PdS (palladium sulfide) (P42/mmc, tetragonal) by PET-OMAD-S (machine-learned potential) (remark: without LO-TO splitting) => highest zone-center phonon frequency 412 cm-1; vs experiment: PdS (tetragonal PdS, P42/m): highest zone-centre phonon = 400.1 cm⁻¹ (ceramic, 10 K, Raman scattering)
HfInRh2 (Fm-3m, cubic) by DFT-PBEsol (remark: without LO-TO splitting) => highest zone-center phonon frequency 182 cm-1